Calculated properties

CuFeS2 (P-1)
functional: DFT-r2SCAN
max. atomic moment: 3.25 μ_B
μ0M: 0.00 T
energy gain of the FM state over the most stable alternative spin configuration: -349.9 meV per magnetic atom
lab value: CuFeS2 (I-42d): ordered moment 3.57 μB (for Fe, at 4.2 K, by neutron diffraction, on a powdered natural specimen)

potassium gold selenide (KAuSe) (#63)
functional: r2SCAN+rVV10
cell volume per atom: 29 Å³/atom
lab value: volume 29.27 Å³/atom (diffraction)

MnFe2Au (Fm-3m)
functional: DFT-r2SCAN
enthalpy of formation: 0.2 eV/atom

V4Al intermetallic (#166)
functional: DFT-r2SCAN
max. atomic moment: 1.87 μ_B
μ0M: 0.00 T
Fermi-level spin polarization magnitude: 0.0 %

HgMo6Se2S6 (#148)
functional: derived from a Pourbaix diagram (r2SCAN, with tabulated energies of ions and oxides)
worst-case Pourbaix instability ΔG_pbx normalised per molybdenum atom (pH = 0, E = −0.2 to 0.2 V): 0.69 eV

NaV2Br6 (Fdd2)
functional: r2SCAN+U
max. atomic moment: 2.53 μ_B
μ0M: 0.23 T
energy gain of the FM state over the most stable alternative spin configuration: 9.2 meV per magnetic atom

fluorite ThO2
functional: DFT-r2SCAN
calculated direct gap Eg^dir: 4.99 eV
lab value: band gap 6.0 eV (fluorite)

LiLuZnAs2 (P3m1)
functional: r2SCAN+rVV10
density ρ: 6.86 g/cm³
decomposition energy (negative if stable): 41 meV per atom
crystal binding energy relative to isolated atoms: 3.81 eV/atom

magnesium manganese germanide (MgMnGe) (#129)
functional: DFT-HSE06
Eg^HSE06: 0.00 eV

O3-NaScO2 (R-3m)
functional: DFT-r2SCAN
G-modulus: 79.5 GPa
Young's modulus: 194 GPa

Ca3Pb intermetallic (#221)
functional: DFT-PBE
enthalpy of formation: -0.4 eV/atom

Pb2Fe(CN)6 (#147), compare: mixture
functional: RPBE against the same mixture
RPBE energy relative to the mixture of competing phases: 212 meV per atom